1. Ba<sub>2</sub>O<sub>4</sub>Ta (space group #139), external pressure of 6 GPa: r²SCAN theoretical E<sub>g</sub> 0.00 eV
2. GeSSe (space group P21/c): HSE06+D3(BJ) average electron effective mass 0.62 m0
3. TaAg2Al3 (space group P4mm): HSE (remark: doubtful: it includes the strain energy of another functional's geometry) formation energy from the elements -0.01 eV per atom
4. H<sub>2</sub>HfTe (space group #160): HSE12s average electron effective mass 0.27 m0
5. O<sub>3</sub>Pb<sub>2</sub> (space group #148): SevenNet-0 (machine-learned potential) V/N 17.3 Å^3/atom; vs expt.: O3Pb2 (P21/c): volume 15.28 Å³/atom (diffraction)
6. CdMnO<sub>2</sub>Se<sub>2</sub>Sr<sub>2</sub> (space group #8), in the unit cell of Sr<sub>2</sub>MnZnO<sub>2</sub>Se<sub>2</sub>: GGA-PBEsol net magnetization 0.00 μ_B/atom
7. AgCuGe<sub>2</sub>La (space group #119): r2SCAN+rVV10 V/N 19.4 Å^3/atom
8. rock-salt BaO (space group Fm-3m): GGA-PBEsol V/N 20.7 Å^3/atom
9. B<sub>2</sub>GaN<sub>2</sub>P (space group #119): PET-OMat-S (machine-learned potential) bulk elastic modulus 192 GPa
10. AsBInP (space group #25): r²SCAN shear sound speed (polycrystalline) 3.247 km s⁻¹, Debye temperature from elastic wave velocities 402.3 K
11. half-Heusler GeIrNb (space group #216), -1.5% axial strain in the [111] direction: WC theoretical E<sub>g</sub> 0.55 eV
12. NbSe<sub>4</sub>Te (space group #15): HLE17 density of states N(E) averaged over approximately E<sub>F</sub> ± 0.4 eV 0.522 states/eV per atom
13. In5N2As2Sb (space group R3m): GGA-PBEsol G<sub>H</sub> 25.09 GPa, Hill-averaged Young's modulus 66.58 GPa, elastic tensor component C<sub>11</sub> 99.14 GPa, elastic tensor component C<sub>12</sub> 42.53 GPa, elastic tensor component C<sub>13</sub> 41.23 GPa, elastic tensor component C<sub>33</sub> 133.1 GPa
14. CuInSiS4 (space group I-4), -0.5% biaxial strain in the (001) plane: revM06 theoretical E<sub>g</sub> 4.51 eV
15. MoNbSi<sub>4</sub> (space group #12), external pressure of 4.5 GPa: GGA-PBEsol (remark: without LO-TO splitting) highest phonon wavenumber at q = 0 (without LO–TO splitting) 408 cm⁻¹
16. CoGe<sub>2</sub>Pt<sub>7</sub> (space group #8): r2SCAN+rVV10 spin polarization around the Fermi energy -8.30 %, highest spin magnetic moment among all atomic sites 2.109 Bohr magnetons